First-principles data

Within MACE-MPA-0 (machine-learned potential), Al1 Mg2 Ti1 [P4/mmm] is found to have a shear modulus (VRH average) of 45.97 GPa, a VRH-averaged elastic modulus E of 111.7 GPa, an elastic modulus C11 of 93.84 GPa, an elastic modulus C12 of 57.56 GPa, an elastic modulus C13 of 42.91 GPa and an elastic modulus C33 of 112.2 GPa.

Within SG4, zinc-blende AlAs [F-43m] (+0.75% biaxial strain in the (001) plane) is found to have an E_strained − E_unstrained of 0.799 meV atom⁻¹ and a direction-averaged in-plane stress σip (positive for tension) of 0.770 GPa.

Hf2 N6 Ti3 Zr1 [C2/m] was studied in r²SCAN, where its mean atomic volume equals 11 Å3/atom.

Within rev-vdW-DF2, 3R-tungsten disulfide (+2.4% biaxial strain in the (0001) plane) is found to have a (0001) out-of-plane strain of -1.381 %.

Ba1 La2 Mg3 [P4/mmm] (-4.5% uniaxial strain along [110]) was studied in HSE, where its computed Eg equals 0.0 eV.

Within GFN1-xTB (tight binding), As1 Ga4 In3 P6 [R3m] (-1.5% biaxial strain in the (0001) plane) is found to have a mean atomic volume of 23 Å3/atom.

Within LDA, Au4 La5 Li2 Y1 [I4mm] is found to have a D(E) averaged from about 0.4 eV below to about 0.4 eV above EF of 1.061 states/eV per atom.

Within r²SCAN, Cu1 Ir1 Ni1 [I4mm] (on the lattice of CoNiCu) is found to have a lowest zone-centre optic mode frequency (negative when imaginary) of 158.6 cm-1.

Al1 As1 Ga3 N3 [P3m1] (+3.6% shear strain between [1-100] and [11-20]) was studied in r²SCAN, where its lowest zone-centre optic mode frequency (negative when imaginary) equals 62.63 cm-1.

Within r²SCAN, Ca1 Se3 Sn2 [Immm] (+0.75% shear strain between [001] and [010]) (remark: doubtful: the cell may not be fully relaxed) is found to have a lowest zone-centre optic mode frequency (negative when imaginary) of -35.69 cm-1 and a mean electronic dielectric constant ε∞ of 15.80.

Within HSE, Ba3 O7 Ti2 [I4/mmm] is found to have a mean atomic volume of 14 Å3/atom.

Within GGA-PBEsol, Ag1 Cu1 Hf1 Ti1 [P4mm] is found to have a lowest zone-centre optic mode frequency (negative when imaginary) of 118.9 cm-1, a phonon-limited in-plane resistivity ρab at 300 K of 15.08 uOhm cm, a phonon-limited resistivity along the c axis at 300 K of 19.82 uOhm cm, an electron-phonon mass enhancement parameter λ of 0.266 and a mean free path of electrons at 300 K of 7.704 nm.

In₂Se (indium(I) selenide) [Cmcm] was studied in GGA-PBEsol, where its formation energy per atom equals -0.3 eV per atom.

Within HSE12, Al1 Pt1 Ta1 [F-43m] is found to have a computed Eg of 1.4 eV.

Within r²SCAN, AuZn4 [Immm] (on the lattice of AuAg4) is found to have a D(E) averaged from about 0.2 eV below to about 0.2 eV above EF of 0.320 states/eV per atom.

Within BLYP, As2 Cu1 Sr2 Zn1 [P-6m2] is found to have a mean atomic volume of 25 Å3/atom.

Within LDA, TaW5 [Cmmm] is found to have a D(E) averaged from about 0.2 eV below to about 0.2 eV above EF of 0.382 states/eV per atom.

Within PBEsol+DMFT, CdI2-type palladium ditelluride (+1% uniaxial strain along [11-20]) is found to have a largest persistent d-electron local moment in the paramagnet of 0.032 μB, a maximum short-time (τ = 0) d-shell moment of 0.818 μB and a mass enhancement m*/m of 1.019.

Within r²SCAN, Ag2 As2 Ba1 Sr1 [P-3m1] is found to have a mean atomic volume of 26 Å3/atom.

Cd3 S1 Se1 Te1 [P3m1] was studied in mTASK, where its electron effective mass m* equals 0.17 m_0.

Within MACE-MPA-0 (machine-learned potential), Cd2 Cu5 O7 [R3m] is found to have an elastic modulus C44 of 7.52 GPa, a polycrystalline Poisson's ratio ν (Hill average) of 0.439, a longitudinal wave speed cL in a polycrystal of 4.692 km s⁻¹, a transverse sound velocity vt of the polycrystalline aggregate of 1.549 km s⁻¹ and a Debye temperature (elastic) of 223.4 K.

Cd2 Na1 S1 Sc1 Se3 [Cm] was studied in GGA-PBEsol, where its direction-averaged hole mass mh (harmonic mean) equals 0.905 m_0, its shear modulus (VRH average) equals 9.04 GPa, its VRH-averaged elastic modulus E equals 25.32 GPa, its polycrystalline Poisson's ratio ν (Hill average) equals 0.400 and its longitudinal wave speed cL in a polycrystal equals 3.599 km s⁻¹.

Within MS1, Cl2 F2 V1 [P2/c] (at 1.5 GPa) is found to have a magnetic moment per atom of 0.2 Bohr magnetons per atom.

SnGe2SiS8 [P-4] was studied in GGA-PBEsol, where its computed Eg equals 2.3 eV.

C2 Ca1 Fe2 La1 [Imma] was studied in LDA, where its formation energy per atom equals -0.2 eV per atom.

As1 I1 Se1 [P3m1] was studied in r2SCAN+D3(BJ) (remark: without LO-TO splitting), where its highest phonon wavenumber at q = 0 (without LO–TO splitting) equals 240 cm-1.

Li1 P1 Sr1 [P-6m2] (+2.4% biaxial strain in the (11-20) plane) was studied in SG4, where its lowest zone-centre optic mode frequency (negative when imaginary) equals 114.4 cm-1.

Br1 I4 Rb5 [I4/mmm] was studied in PET-MAD-S 1.6 (machine-learned potential), where its mean atomic volume equals 49 Å3/atom.

Within PET-OMAD-S (machine-learned potential), zincblende magnesium selenide (at 1.5 GPa) is found to have a mean atomic volume of 25 Å3/atom.

Within GGA-PBEsol, Al3 Co1 Ni2 [P4/mmm] is found to have a mean atomic volume of 12 Å3/atom.

Within r²SCAN, KLuO2 [R3m] is found to have an electron effective mass m* of 0.42 m_0.

Cu3 Se2 [R32] was studied in r²SCAN, where its mean atomic volume equals 17 Å3/atom. When Cu3 Se2 (P-421m) is measured, the volume is 17.56 Å³/atom (diffraction).